We ran r2SCAN+rVV10 on monoclinic Y2ICl2 (C2/m) and found that its magnetic moment per atom is 0.00 Bohr magnetons per atom.
When tetragonal thallium zinc tin telluride Tl2ZnSnTe4 (I-42m) is calculated with r2SCAN+rVV10, the volume is 31.6 Å³/atom.
When CsVF3 (P63/mmc) is calculated with hybrid DFT (HSE06), the calculated smallest valence-to-conduction band separation at the same k-point is 3.67 eV and the density is 4.19 g/cm³.
When orthorhombic BaAgO2(NO3) (C2221) is calculated with r2SCAN+rVV10, the volume is 15.1 Å³/atom.
When rhombohedral copper iron palladium oxide Cu2Fe3PdO8 (R-3m) is calculated with DFT (r2SCAN) (remark: the magnetic order is undecided), the maximum on-site magnetic moment is 3.85 μB, the spontaneous magnetization is 0.47 T, the magnitude of the spin polarisation P at the Fermi energy is 87 % and the lowest energy among non-FM spin configurations, referenced to FM is -34 meV per magnetic atom.
When orthorhombic potassium sodium telluride KNaTe (Pnma) is calculated with hybrid DFT (HSE06), the enthalpy of formation is -1.13 eV/atom.
When Mn2RuBr7 (C2/m) is calculated with r2SCAN+U+rVV10, the enthalpy of formation is -0.90 eV/atom.
We ran r2SCAN+U on tetragonal barium chromium chloride BaCrCl4 (I4/mcm) and found that its density is 3.19 g/cm³ and its energy relative to competing phases is 30 meV/atom.
When tetragonal potassium zinc indium fluoride KZn2InF6 (P4/mmm) is calculated with DFT (r2SCAN), the enthalpy of formation is -2.54 eV/atom.
Experiment gives Bi2CuO4 (P4/ncc) a volume of 14.96 Å³/atom (75 K, diffraction). When tetragonal Bi2CuO4 (bismuth cuprate) (I4cm) is calculated with DFT (r2SCAN), the volume is 15.5 Å³/atom.
We ran DFT (PBE) on orthorhombic V2Cr4GeSe (Pmmm) (spin polarization neglected) and found that its volume is 12.4 Å³/atom.
When tetragonal EuPb intermetallic (P4/mmm) is calculated with DFT (PBE), the calculated bandgap is 0.00 eV.
We ran DFT (r2SCAN) on orthorhombic potassium lithium europium phosphide KLi4Eu2P4 (Immm) and found that its enthalpy of formation is -0.96 eV/atom.
When Li3PS4 (P63mc) is calculated with r2SCAN+rVV10, the magnetic moment per atom is 0.00 Bohr magnetons per atom.
We ran DFT (r2SCAN) on hexagonal gadolinium rhenium boride GdRe3B2 (P6/mmm) and found that its calculated bandgap is 0.00 eV.
We ran DFT (r2SCAN) on orthorhombic tungsten chromium silicide WCrSi (Cmcm) and found that its maximum on-site magnetic moment is 1.12 μB, its spontaneous magnetization is 0.00 T, its magnitude of the spin polarisation P at the Fermi energy is 0.0 % and its lowest energy among non-FM spin configurations, referenced to FM is -34 meV per magnetic atom.